DFT results

Cu5Pt7 (space group P3m1) by EAM (force field) → volume 13.5 Å³/atom
FeCr2S4 (space group Fd-3m), -0.5% uniaxial strain along [001] by PBEsol → volume 16.3 Å³/atom; vs experiment: unstrained FeCr2S4 (Fd-3m): volume = 17.83 Å³/atom (diffraction)
Al (space group P6/mmm) by HSE06 → volume 17.0 Å³/atom; vs experiment: Al (Fm-3m): volume = 16.60 Å³/atom (diffraction)
SnZrO3 (space group Amm2), +1% biaxial strain in the (010) plane by HSE06 → volume 14.6 Å³/atom
CaMgO4 (space group R-3), P-1 ordering, 50% unlike pairs by r2SCAN → volume 11.3 Å³/atom
MnFe2Pt2Ni5 (space group P4mm), uniaxial [001] strain of -1.2% by PET-OMat-S (machine-learned potential) → volume 12.3 Å³/atom
TiNiCu2 (space group P21/m), +1% (001) biaxial strain by r2SCAN → volume 12.5 Å³/atom
Ti8In (space group I4/mmm) by PBEsol → volume 17.1 Å³/atom
TiVAs (space group P-62m) by PBEsol → volume 14.5 Å³/atom
Zn2Hg2SSe3 (space group P-421m) by SevenNet-0+D3(BJ) (machine-learned potential) → volume 25.1 Å³/atom
InGa7Se5S3 (space group P3m1), at 1.5 GPa by rev-vdW-DF2 → volume 23.2 Å³/atom
Ti3TaC3 (space group Cmcm), +1.6% (010) biaxial strain by r2SCAN → volume 11.9 Å³/atom
Sc2NiCu2 (space group I4/mmm) by r²SCAN+rVV10 → volume 15.0 Å³/atom
scandium fluoride (space group P63/mmc) by SevenNet-0 (machine-learned potential) → volume 10.1 Å³/atom; vs experiment: ScF3 (Pm-3m): volume = 16.15 Å³/atom (300 K, diffraction)
BaPbTa2O6 (space group P4/mmm) by MACE-MPA-0 (machine-learned potential) → volume 14.0 Å³/atom
ZrSnSe2S2 (space group P-4), +0.8% (110) biaxial strain by vdW-DF-C09 → volume 27.7 Å³/atom
AgScSeS (space group R3m) by HSE06 → volume 20.8 Å³/atom
Na2TaVS4 (space group P-6m2) by MS0 → volume 17.0 Å³/atom
NiSi2P3 (space group Cm) by LDA → volume 16.8 Å³/atom
Hf2Pt2Co2ZnGa (space group P-4m2) by r2SCAN (remark: doubtful) → volume 15.2 Å³/atom
Mo2RhS2Se4 (space group P3m1) by rVV10 → volume 21.1 Å³/atom
RbAgHgSe2 (space group I-4m2) by PBEsol → volume 26.4 Å³/atom
PtAuPb2 (space group P-3m1) by rMS-RPBEl → volume 23.8 Å³/atom
copper cadmium germanium selenide (space group Aem2) by SevenNet-l3i5 (machine-learned potential) → volume 23.9 Å³/atom
Cd3HgSSe3 (space group P3m1) by Stillinger-Weber (force field) → volume 27.0 Å³/atom
B2 TaMo by PBEsol → volume 16.3 Å³/atom
Ba2Au4InSi3 (space group P-4m2) by mBEEF → volume 22.0 Å³/atom
cobalt sulfarsenide (space group Pmn21), initialized in the P21 phase by PBEsol → volume 14.3 Å³/atom; vs experiment: CoAsS (Pca21): volume = 14.51 Å³/atom (diffraction)
La3SnN2 (space group I4/mmm) by BEEF-vdW → volume 24.9 Å³/atom
Rh4Ni2In2BC (space group I4/mmm) by r2SCAN → volume 13.0 Å³/atom
SrCoNi4 (space group P-6m2) by PBEsol → volume 13.9 Å³/atom
SrAg3Al2 (space group P6/mmm) by PBEsol+D3(BJ) → volume 19.3 Å³/atom